compound; symmetry; observed; method; volume [Å³/atom]
vlodavetsite (Ca2Al(SO4)2ClF2·4H2O); -; volume 11.24 Å³/atom (diffraction); r²SCAN; 11.1
AlSiAsS; No. 156; -; r2SCAN+rVV10; 22.6
V2Gd5O12; No. 5; -; r2SCAN+U; 13.3
BaNdInO4; P21/c; volume 15.78 Å³/atom (293 K, diffraction); r²SCAN; 16.0
AlYTe3; No. 40; -; r2SCAN+rVV10; 36.1
SnCrF4; No. 15; -; r2SCAN+U; 14.5
LiKSi2O5; No. 4; volume 12.99 Å³/atom (150 K, diffraction); r²SCAN; 13.1
Mn3Si; Fm-3m; volume 11.67 Å³/atom (diffraction); r²SCAN; 11.2